First-principles data

We ran PBEsol on Ag2S2SeSi (space group Imm2, no. 44) and found that its electron effective mass is 0.12 electron masses.
We ran HSE12s on CN (space group Pnnm, no. 58) and found that its volume is 6.0 Å³ per atom.
When RhTi2V3 (space group R-3m, no. 166) is calculated with SevenNet-0 (machine-learned potential), the elastic constant C44 is 29.08 GPa, the Poisson's ratio (Hill average) is 0.405, the longitudinal speed of sound in a polycrystal is 5.600 km/s, the transverse speed of sound in a polycrystal is 2.234 km/s and the elastic Debye temperature is 305.0 K.
When FeIr2Zn (space group R-3m) (spins parallel) is calculated with LDA, the volume is 12.9 Å³ per atom.
When unstrained GeBi2Te4 (R-3m) is measured, the volume is 29.61 Å³/atom (diffraction). When GeBi2Te4 (space group R-3m) (-1% biaxial strain in the (10-10) plane) is calculated with rVV10, the volume is 33.5 Å³ per atom.
When Co3Pd4Ni (space group Pmm2) is calculated with EAM (force field), the volume is 13.2 Å³ per atom.
When Ni2SbSn (space group P-6m2, no. 187) is calculated with HSE06 (remark: doubtful: it includes the strain energy of another functional's geometry), the formation energy is -0.34 eV per atom.
When B2Nb3 (space group P4/mbm, no. 127) (-1.2% biaxial strain in the (001) plane) is calculated with MACE-MPA-0 (machine-learned potential), the energy relative to the unstrained cell is 6.358 meV/atom and the mean in-plane stress, positive in tension is -6.725 GPa.
We ran r²SCAN+rVV10 on B2PN (space group Amm2) and found that its formation energy is -0.34 eV per atom.
We ran LAK on La2GaAl2Pb (space group P-6m2) (remark: doubtful: it includes the strain energy of another functional's geometry) and found that its formation energy is -0.52 eV per atom.
We ran LDA on Ag2As2CaLi2 (space group R-3m, no. 166) and found that its density of states within about 0.2 eV of the Fermi level is 0.116 states/eV per atom.
We ran r2SCAN on Pb3S4Sn (space group Cmmm, no. 65) (on the lattice of Pb3SnSe4) and found that its shear modulus (Hill average) is 26.32 GPa, its Young's modulus (Hill average) is 63.68 GPa, its Poisson's ratio (Hill average) is 0.209, its longitudinal speed of sound in a polycrystal is 3.393 km/s and its transverse speed of sound in a polycrystal is 2.057 km/s.